DFT (r2SCAN) gives Ca3PtZn3 (space group C2/m) a V/N of 23.5 Å³/atom.
r2SCAN+rVV10 predicts that a substitutionally disordered alloy of InxMo1−xP (x = 0.625) (space group F-43m) (remark: The cell didn't keep the structure that is given, since its atoms lie 0.42 Å (rms) from their sites, so its values are those of a distorted form) has a V/N of 22.7 Å³/atom.
r2SCAN+rVV10 predicts that a substitutionally disordered alloy of PtxMo1−xS2 (x = 0.952) (space group P-3m1) has a V/N of 18.8 Å³/atom.
DFT (r2SCAN) gives a substitutionally disordered alloy of TaxY1−xB2 (x = 0.75) (space group P6/mmm) a V/N of 9.7 Å³/atom.
r2SCAN+rVV10 gives monoclinic In3TeBr7 (space group Cm) a V/N of 31.3 Å³/atom.
r2SCAN+rVV10 predicts that tetragonal intermetallic BaCuAl (space group P4/nmm) has a V/N of 28.7 Å³/atom.
DFT (r2SCAN) gives cubic barium ytterbium rhenium oxide (Ba2YbReO6) (space group Fm-3m) a V/N of 14.5 Å³/atom.
DFT (r2SCAN) gives tetragonal barium hafnium titanium oxide (Ba8HfTi7O24) (space group I4mm) a V/N of 13.1 Å³/atom.
r2SCAN+rVV10 predicts that a random alloy of CuIn0.35Al0.65Te2 (space group I-42d) has a V/N of 28.0 Å³/atom.
r2SCAN+rVV10 gives a substitutionally disordered alloy of Cu2CdGeTe3.6Se0.4 (space group I-42m) a V/N of 27.6 Å³/atom.
Experimentally, Ca2SnO4 (Pbam) has a volume of 13.02 Å³/atom (diffraction). DFT (r2SCAN) predicts that Ca2SnO4 (space group Pbam) has a V/N of 13.0 Å³/atom.
DFT (r2SCAN) predicts that a substitutionally disordered alloy of Ba2Sn0.111Zr0.889O4 (space group I4/mmm) has a V/N of 16.9 Å³/atom.
DFT (r2SCAN) gives orthorhombic strontium calcium iron oxide (Sr3CaFe4O12) (space group Amm2) a V/N of 11.0 Å³/atom.
r2SCAN+U predicts that a substitutionally disordered alloy of GdTixSc1−xO3 (x = 0.75) (space group Pnma) has a V/N of 12.0 Å³/atom.
DFT (r2SCAN) predicts that a substitutionally disordered alloy of AlP1−xNx (x = 0.077) (space group F-43m) has a V/N of 19.5 Å³/atom.
r2SCAN+rVV10 predicts that Sr3In2P4 (space group Pnnm) has a V/N of 26.6 Å³/atom.
r2SCAN+U gives a random alloy of GdV0.25Al0.75O3 (space group Pnma) a V/N of 10.7 Å³/atom.
r2SCAN+rVV10 predicts that a substitutionally disordered alloy of AgIn(Se1−xSx)2 (x = 0.896) (space group I-42d) has a V/N of 24.6 Å³/atom.
DFT (r2SCAN) predicts that a substitutionally disordered alloy of (AgxCu1−x)2CdSiS4 (x = 0.75) (space group Pmn21) has a V/N of 21.4 Å³/atom.
When CoAsS (Pca21) is measured, the volume is 14.49 Å³/atom (diffraction). DFT (r2SCAN) predicts that CoAsS (space group Pmn21) has a V/N of 14.7 Å³/atom.
Experiment gives MoFeCa2O6 (P21/c) a volume of 11.52 Å³/atom (diffraction). r2SCAN+U predicts that double perovskite MoFeCa2O6 has a V/N of 11.7 Å³/atom.
r2SCAN+U gives a substitutionally disordered alloy of (FexIn1−x)2O3 (x = 0.875) (space group R-3c) a V/N of 10.5 Å³/atom.
r2SCAN+rVV10 gives a substitutionally disordered alloy of As2S1.875O1.125 (space group P21/c) (remark: The cell didn't keep the structure that is given, since its atoms moved up to 1.7 Å from their sites and it was strained by 7%, so its values are those of a distorted form) a V/N of 23.0 Å³/atom.
Experiment gives SrCO3 (Pnma) a volume of 12.95 Å³/atom (diffraction). DFT (r2SCAN) predicts that strontianite (SrCO3) (space group Pnma) has a V/N of 12.9 Å³/atom.